Compound	Space group	System	Functional	Cell volume per atom [Å^3/atom]	experimental value
InBiTe2	R-3m	-	DFT (r2SCAN)	33.7	-
Au2 Cu4 Pd1	P-4m2	-	DFT (r2SCAN)	14.8	-
A15 Nb3Sb	-	-	DFT (PBEsol)	18.0	volume = 18.19 Å³/atom (diffraction)
hcp metallic silver	P6_3/mmc	-	hybrid DFT (HSE06)	17.7	volume = 17.81 Å³/atom (diffraction)
Pd5Sn	Cmmm	-	SevenNet-l3i5 (machine-learned potential)	16.2	-
Mg2SiGeO6	Amm2	2 + 2 superlattice	DFT (PBEsol)	8.7	-
Ba1 O1 Sr1 Te1	Pma2	2/2 SL	hybrid DFT (HSE06)	29.7	-
B1 C1 Ni2 Rh4 Sc2	P4/mmm	1/1 SL	SevenNet-0 (machine-learned potential)	13.5	-
Ag3 Cu3 Ti2	P2_1/m	2/2 SL	EAM (force field)	15.7	-
ordered InSe0.5S0.5	P4/mmm	3/3 SL	HSE12s	23.7	-
Al1 Cu1 Pd2	Pmma	4/4 SL	DFT (PBEsol)	13.5	-
Bi4TeSeS	R3m	1 + 1 superlattice	GFN1-xTB (tight binding)	27.7	-
Ca1 Pb2 Se3	Immm	-	SevenNet-0 (machine-learned potential)	29.0	-
cubic CaZrO3	Pm-3m	-	DFT (r2SCAN)	13.9	volume = 12.99 Å³/atom (diffraction)
La2 O2 S1 Te1	C2/m	4/4 SL	DFT (PBEsol)	20.8	-
Ge2 La1 Pt1	Cmcm	-	DFT (r2SCAN)	21.2	-